First-principles data

Within GW (G0W0@PBEsol), RbGaH₂ (Pnma) is found to have a calculated widest DOS gap near the Fermi level EF of 2.463 eV and a calculated occupied-unoccupied gap of 2.463 eV.
In the lab, undoped Mg2PN3 (Cmc21) shows a band gap of 5.0 eV (powder, diffuse reflectance). A palladium substitutional on magnesium in wurtzite-derived Mg₂PN₃ (1 in 12) was studied in HSE06, where its calculated widest DOS gap near the Fermi level EF equals 2.596 eV and its calculated occupied-unoccupied gap equals 2.596 eV.